[optB88-vdW] InGa₃SeS₃ (P3m1): mean atomic volume = 24.6 Å3/atom
[MACE-MPA-0 (machine-learned potential)] Ca₂ZnO₃ (Immm): mean atomic volume = 12.8 Å3/atom
[GGA-PBE] MgZn3O4 (Cm), -1% uniaxial strain along [001]: electron band mass = 0.21 m_e
[MACE-MPA-0 (machine-learned potential)] L12 Pt3Zn (Pm-3m), +2% uniaxial strain along [001]: E(ε) − E(0) = 2.153 meV/atom, tension-positive uniaxial stress = 2.341 GPa
[r2SCAN+rVV10] ZrTi₆N₇ (R3̄m): density of electronic states g(E) within roughly 0.4 eV on either side of the Fermi level = 0.402 states/eV per atom
[PBE+D3(BJ)] W₅S₆Se₄ (Cm), -1.6% biaxial strain parallel to (001) (remark: doubtful): electron band mass = 0.50 m_e
[DFT-LDA] CoAl (P63/mmc), on the lattice of CoCu: density of electronic states g(E) within roughly 0.2 eV on either side of the Fermi level = 1.020 states/eV per atom, Fermi velocity averaged over the Fermi surface = 3.263 10⁵ m/s, highest spin moment of any atom = 0.000 Bohr magnetons
[SevenNet-0 (machine-learned potential)] InGaS₂ (I222): mean atomic volume = 23.9 Å3/atom
[RPBE] NaCl-type LaAs: mean atomic volume = 30.5 Å3/atom; vs experimental value: volume 29.09 Å³/atom (diffraction)
[GGA-PBEsol] TiNi₄Al (F4̄3m), -1.6% biaxial strain parallel to (001): density of electronic states g(E) within roughly 0.2 eV on either side of the Fermi level = 0.849 states/eV per atom, E(ε) − E(0) = 5.884 meV/atom, average in-plane normal stress (+ tensile, − compressive) = -4.663 GPa
[GGA-PBEsol] GeSi9C2 (Pm), -1% uniaxial strain along [100]: largest C–ligand distance in the first coordination shell = 2.052 Å, ⟨ε⊥⟩ = 0.287 %
[r²SCAN] ZrSiC₂ (P6₃mc): bulk elastic modulus = 164 GPa
[HSE06@PBE] BaSrHf₂O₆ (P4/mmm): calculated bandgap = 5.45 eV
[LDA+U] Li₆CoO₄ (P4₂/nmc): electron band mass = 1.74 m_e
[revPBE] KLaRuO₄ (I4mm): mean atomic volume = 14.1 Å3/atom
[r²SCAN] Pd₂SiGe (Pmc2₁) (remark: doubtful: it includes the strain energy of another functional's geometry): formation energy = -0.45 eV/atom
[RPBE] Co₃NiSi₈ (Cmmm) (remark: doubtful: it includes the strain energy of another functional's geometry): formation energy = -0.37 eV/atom
[HSE] GeSe₂, sheet, under an in-plane biaxial strain of +1.6%: ionization potential = 6.31 eV
[PBE+U] CuNiF₄ (Cmmm): magnetic moment per atom = 0.50 Bohr magnetons per atom
[HSE] SnBiSbTe₄, sheet: calculated lowest direct band-gap energy E_dir = 1.038 eV
[GGA-PBE] MgZnSe₂ (P4̄m2), +1% biaxial strain parallel to (100): unit-cell edge length c = 5.946 Å, density = 4.024 g/cm3, mean nearest-neighbour (NN) spacing = 2.529 Å, shortest bond length from Se to its first coordination sphere = 2.505 Å, largest Se–ligand distance in the first coordination shell = 2.596 Å, perpendicular strain ε⊥ along the (100) normal = -0.754 %
[rVV10] MnSbS₃ (R3̄), -0.8% biaxial strain parallel to (0001): unit cell dimension a = 6.388 Å, unit-cell edge length c = 17.80 Å, density = 4.321 g/cm3, mean nearest-neighbour (NN) spacing = 2.417 Å, shortest bond length from S to its first coordination sphere = 2.358 Å, largest S–ligand distance in the first coordination shell = 2.939 Å
[SevenNet-0 (machine-learned potential)] Ni2GeSi (P21/m), +2% uniaxial strain along [010]: E(ε) − E(0) = 0.628 meV/atom, tension-positive uniaxial stress = 0.812 GPa
[GGA-PBEsol] B₂Al₃As₄Sb (Cm): B-site bond length averaged over the 4 nearest neighbours = 2.232 Å
[DFT-LDA] PbSnO₂, sheet: calculated lowest direct band-gap energy E_dir = 2.486 eV
[rev-vdW-DF2] ZrMoTe₄ (P6̄m2), +1.5% biaxial strain parallel to (0001): mean atomic volume = 28.4 Å3/atom
[r²SCAN] NiZnGeO₄ (Pnma): magnetic moment per atom = 0.00 Bohr magnetons per atom
[GGA-PBEsol] In₂SeS, sheet, uniaxial ΔL/L0 = +2% along the in-plane direction orthogonal to a shortest lattice vector: E(ε) − E(0) = 2.148 meV/atom, uniaxial membrane stress (negative in compression) = 1.035 N/m
[GGA-PBEsol] L12 Ni₃Pd, FM (remark: doubtful): Fermi velocity averaged over the Fermi surface = 2.468 10⁵ m/s
[GGA-PBEsol] TaSi2C3 (P3m1), -2.4% biaxial strain in the (0001) plane: density of electronic states g(E) within roughly 0.4 eV on either side of the Fermi level = 0.226 states/eV per atom, E(ε) − E(0) = 19.90 meV/atom, average in-plane normal stress (+ tensile, − compressive) = -11.81 GPa
[PBE+D3(BJ)] WMoSe₄ (P6̄m2): calculated bandgap = 0.78 eV; vs experimental value: Mo0.5W0.5Se2 (monolayer, P63/mmc): optical gap 1.57 eV (monolayer, 300 K, photoluminescence)
[GGA-PBE] TaNbRu₅Co (Immm), uniaxial strain ε = +3% along [100]: mean atomic volume = 14.6 Å3/atom